B3LYP run on zinc indium telluride (ZnIn2Te4) in I-4, #82 finished: volume = 36.9 Å³/atom
r²SCAN run on disodium trititanate (Na2Ti3O7) in P2_1/m, #11 finished: formation energy = -3.04 eV/atom [measured: formation enthalpy -3482 kJ/mol, or -3.007 eV/atom (298 K, Kubaschewski's thermochemical tables)]
LAK run on half-Heusler titanium nickel stannide finished: bulk modulus = 127 GPa [measured: bulk modulus 124.9 GPa]
HSE run on chalcopyrite AISe finished: lattice constant a = 6.164 Å, lattice constant c = 11.894 Å [measured: a = 6.102, c = 11.69 Å (chalcopyrite, 298 K)]
r²SCAN0 run on brown phase BaNd2CuO5 finished: formation energy = -2.94 eV/atom
BEEF-vdW run on Cs2MgGe3Se8 in P212121 finished: formation energy = -0.75 eV/atom
GGA-PBEsol run on β-CdTeO3 in Pnma finished: lattice constant a = 7.384 Å, lattice constant b = 14.447 Å, lattice constant c = 11.030 Å [measured: a = 7.458, b = 14.522, c = 11.046 Å (293 K, diffraction, on the paper's own axes)]
r²SCANh run on cadmium iron oxide spinel ferrite finished: lattice constant a = 8.694 Å [measured: a = 8.705 Å (spinel)]
r²SCAN run on rutile nickelous fluoride finished: formation energy = -2.27 eV/atom [measured: formation enthalpy -651.5 kJ/mol (298 K)]
HSEsol run on zirconium tin carbide MAX phase in P6_3/mmc, #194 finished: isotropic shear modulus = 93.9 GPa, isotropic Young's modulus = 232 GPa, isotropic Poisson's ratio = 0.235, elastic constant C11 = 260 GPa, elastic constant C12 = 71.1 GPa, elastic constant C13 = 99.6 GPa [measured: Young's modulus 178 GPa (211 MAX phase)]
optB88-vdW run on hawleyite (cadmium monosulfide) finished: lattice constant a = 5.904 Å [measured: a = 5.83 Å (zincblende, 300 K)]
GGA-PBEsol run on NaMnF3 in Pnma finished: calculated least direct gap = 2.21 eV
AM05 run on zinc blende gallium mononitride finished: volume = 11.4 Å³/atom [measured: GaN (P63mc): volume 11.52 Å³/atom (diffraction)]
r²SCAN+rVV10 run on dicalcium germanide (Ca2Ge) in Pnma, #62 finished: volume = 27.4 Å³/atom [measured: Ca2Ge (P63mc): volume 31.39 Å³/atom (diffraction)]
LAK run on cobaltosic oxide (Co3O4) in Fd-3m, #227 (remark: without LO-TO splitting) finished: highest zone-center phonon = 675 cm-1 [measured: highest zone-centre phonon 691 cm⁻¹ (spinel, 312 K, A1g, Raman-active modes only)]
B3LYP run on orthorhombic Ag2SO4 in Fddd finished: calculated band gap = 3.32 eV [measured: optical gap 3.86 eV (at room temperature, by diffuse reflectance, on a polycrystalline sample)]
PBE+D3 run on AgSbO3 in Fd-3m finished: lattice constant a = 10.353 Å [measured: a = 10.32 Å (pyrochlore type, X-ray powder diffraction)]
optB88-vdW run on filled skutterudite LaRu4P12 finished: lattice constant a = 8.144 Å [measured: a = 8.056 Å (filled skutterudite, Sn flux grown)]
optB86b-vdW run on rock salt holmium(III) nitride finished: lattice constant a = 4.848 Å [measured: a = 4.877 Å (NaCl type)]
LAK run on chalcopyrite silver selenogallate finished: volume = 26.4 Å³/atom [measured: volume 24.26 Å³/atom (diffraction)]
HSE run on ferruccite (sodium borofluoride) finished: lattice constant a = 6.891 Å, lattice constant b = 6.243 Å, lattice constant c = 6.882 Å [measured: a = 6.837, b = 6.262, c = 6.792 Å (diffraction, on the paper's own axes)]
vdW-DF3-opt2 run on Pb2MnO4 in P-42_1c, #114 finished: volume = 15.1 Å³/atom [measured: volume 14.98 Å³/atom (diffraction)]
r²SCAN0 run on tetragonal scheelite bismuth vanadium tetraoxide, geometry: r2SCAN finished: calculated band gap = 4.23 eV
rev-vdW-DF2 run on KAg2SbS3 in P-1, #2 finished: calculated least direct gap = 1.59 eV
PBE0 run on SrIn2As2 in P63/mmc finished: calculated least direct gap = 0.70 eV
LAK run on wurtzite-stannite Cu2CdGeS4 in Pmn21 finished: volume = 20.9 Å³/atom [measured: volume 19.85 Å³/atom (diffraction)]
MS2 run on ZrS3 in P21/m finished: lattice constant a = 5.173 Å, lattice constant b = 3.636 Å, lattice constant c = 9.374 Å, cell angle β = 97.39 degrees [measured: a = 5.134, b = 3.636, c = 9.003 Å (powder XRD, on the paper's own axes)]
vdW-DF-cx run on erbium monosilicide (ErSi) in Cmcm, #63 finished: formation energy = -0.89 eV/atom
GGA-PBEsol run on inverse spinel cobalt gallate in Imma, #74 finished: spin moment of Co = 2.42 μB
PET-OMATPES (a learned potential that was trained on r²SCAN), at its own relaxed structure and not DFT's run on Cr23C6 in Fm-3m, #225 finished: volume = 10.0 Å³/atom [measured: volume 10.41 Å³/atom (diffraction)]
HSE run on CsCeCdSe3 in Cmcm, #63 (remark: in its own antiferromagnetic order) finished: magnetic moment = 0.00 μB/atom
LDA run on B3 beryllium selenide finished: lattice constant a = 5.082 Å [measured: a = 5.139 Å (sphalerite, 298 K)]